NbBiBa2O6 in R-3 was studied in HSE06 hybrid DFT, where its theoretical minimum direct energy gap equals 3.19 eV and its bandgap calculated with spin–orbit coupling (SOC) equals 2.74 eV. In the lab, NbBiBa2O6 (double perovskite, R-3) shows a smallest direct gap of 3.24 eV (film, UV-vis transmission and reflection) and a band gap of 2.8 eV (film, 300 K, UV-vis-NIR absorption).
InSbTe in Pnma was studied in HSE06 hybrid DFT, where its theoretical minimum direct energy gap equals 1.02 eV.
Within HSE06 hybrid DFT, Mn2K3O8 in R-3m is found to have a theoretical minimum direct energy gap of 0.33 eV.
Rb2Li2ZrSe4 in C222 was studied in HSE06 hybrid DFT, where its theoretical minimum direct energy gap equals 3.22 eV.